Task: estimate the r2SCAN+rVV10 result for Cs2BeHBr3 [P21/c].
Answer: volume 31.6 A^3/atom

When B2O3 (amorphous) is measured, the optical gap is 7.2 eV.
Q: What does DFT-HSE06 give for B<sub>2</sub>O<sub>3</sub> (boron trioxide) [Fdd2, orthorhombic]?
A: The computed E<sub>gap</sub> is 7.51 eV.

Task: estimate the r2SCAN+rVV10 result for Be<sub>3</sub>As<sub>2</sub> (beryllium arsenide) [I-42d, tetragonal].
Answer: volume 14.7 A^3/atom

Q: What does DFT-r2SCAN give for As<sub>2</sub>Ba<sub>3</sub>F<sub>4</sub>Ru<sub>2</sub> [I4/mmm, tetragonal]?
A: The shear modulus of elasticity is 36 GPa and the E is 93 GPa.

As measured, Cl3CsIn (charge-ordered distorted double perovskite, I4/m) has an optical gap of 2.9 eV (300 K, optical absorbance in diamond anvil cell).
Q: What does DD-r2SCANH with spin-orbit coupling give for Cl<sub>3</sub>CsIn [Fm-3m, cubic]?
A: The computed E<sub>gap</sub> is 2.93 eV.

Task: estimate the r2SCAN+U, with Eu²⁺ and U = 5 eV result for EuH<sub>6</sub>Mg<sub>2</sub> [P4/mmm, tetragonal] (U: 5, valence: 2).
Answer: position of the highest occupied 4f level (r2SCAN+U) 0.6 eV and position of the lowest unoccupied 4f level (r2SCAN+U) 10.8 eV

Task: estimate the DFT-r2SCAN result for As<sub>2</sub>CsKPt [Cmcm, orthorhombic].
Answer: computed E<sub>gap</sub> 0.88 eV

Q: What does DFT-r2SCAN give for Ag3Mn2O8 [C2/m]?
A: The site magnetic moment (max.) is 0.56 μ_B, the saturation magnetization is 0.07 T, the magnitude of the spin polarization at the Fermi level is 100 % and the lowest energy among non-FM spin configurations, referenced to FM is 24 meV per magnetic atom.